crystal	symmetry	case	method	remark	result	experimental value
ScInGeAl	P1̄	-	PET-OMat-S (machine-learned potential)	-	highest zone-centre vibration of the computed cell 264.1 cm⁻¹	-
K₂CdSiSe₄	I4̄2m	-	DFT-HSE06	-	formation energy -1.0 eV per atom	-
In₂Ga₃P₃Te₂Se	Pmm2	-	MACE-MPA-0 (machine-learned potential)	-	shear modulus (Hill average) 20.09 GPa; Young's modulus (Hill average) 52.76 GPa; highest zone-centre vibration of the computed cell 331.7 cm⁻¹; energy of mixing from In2Ga3P3Se3 and In2Ga3P3Te3 in the Pmm2 structure 3.442 meV/atom; Poisson's ratio (Hill average) 0.313; longitudinal speed of sound in a polycrystal 3.874 km/s	-
rubidium dichloroiodide (RbICl₂)	P6₃/mmc	-	optB88-vdW	-	formation energy -1.4 eV per atom	RbICl2 (Pnma): formation enthalpy -491.3 kJ/mol (powder, reaction calorimetry with aqueous silver nitrate)
Hg₃NI₃	Pm	-	DFT-r2SCAN	without LO-TO splitting	highest zone-center phonon frequency 522 cm⁻¹	-
LiAgZn₂	Fm3̄m	-	AM05	-	volume 14 Å³ per atom	-
Mg₂CdZnSe₂S₂	C2	-	DFT-r2SCAN	-	static dielectric constant 8	-
2H-tin disulfide	P3̄m1	-	rVV10	-	calculated smallest direct gap 1.156 eV	smallest direct gap 2.88 eV (optical measurement)
Ir₂ZnZr	I4/mmm	-	DFT-r2SCAN	-	volume 16 Å³ per atom	-
Ta₃Cr	P4/mmm	-	HISS	-	volume 17 Å³ per atom	-
zinc diarsenide (ZnAs₂)	Pna2₁	-	DFT-PBEsol	-	lowest optical phonon at the zone centre (negative if imaginary) 54.07 cm⁻¹	-
CdHg₃Zn₄S₈	P3m1	-	DFT-PBEsol	-	elastic constant C13 48.00 GPa; elastic constant C33 124.5 GPa; elastic constant C44 19.93 GPa; Poisson's ratio (Hill average) 0.348; longitudinal speed of sound in a polycrystal 4.092 km/s; transverse speed of sound in a polycrystal 1.974 km/s	-
Mg₂SiGeSe₆	R3	-	DFT-r2SCAN	-	hole mass (harmonic mean over directions) 0.523 m_e	-
HfZrIn	P4/nmm	-2.4% biaxial strain in the (110) plane	DFT-PBEsol	-	volume 22 Å³ per atom	-
Ba₂CaB₂O₆	C2/m	-	DFT-PBEsol	-	static dielectric constant 13	-
MgCdTeS	Cm	-	DFT-r2SCAN	-	mean distance from S to its 4 nearest neighbours 2.521 Å; mean distance from Te to its 4 nearest neighbours 2.799 Å	-
SnSi₃	Cm	+3% biaxial strain in the (001) plane	DFT-HSE06	-	lowest optical phonon at the zone centre (negative if imaginary) 68.11 cm⁻¹	-
Sr₃CuAg₂As₃	R32	at 2 GPa	r2SCAN+D4	-	volume 23 Å³ per atom	-
ε-InSe	P-6m2	-	r2SCAN+D3(BJ)	without LO-TO splitting	highest zone-center phonon frequency 229 cm⁻¹	highest zone-centre phonon 226 cm⁻¹ (Raman scattering)
Ba₂V₃O₉	P2₁	-	MS-PBEl	-	net magnetic moment 0.1 μB per atom	-
NbTiGe	I4/mmm	on the lattice of HfTiGe	DFT-HSE06	-	calculated band gap 0.0 eV	-
SrPdZnGa₂	I4̄m2	-	PET-OMAD-S (machine-learned potential)	-	bulk modulus 66 GPa	-
La₂In₃AgS₈	Imm2	-	DFT-r2SCAN	-	density 4.519 g/cm³; mean distance to the nearest neighbour 2.586 Å; lattice constant a 7.938 Å; lattice constant b 8.147 Å; lattice constant c 11.21 Å; mean distance from La to its 4 nearest neighbours 2.834 Å	-
Sc₃Ni₂Zn	P4/mmm	-	MS-PBEl	-	volume 17 Å³ per atom	-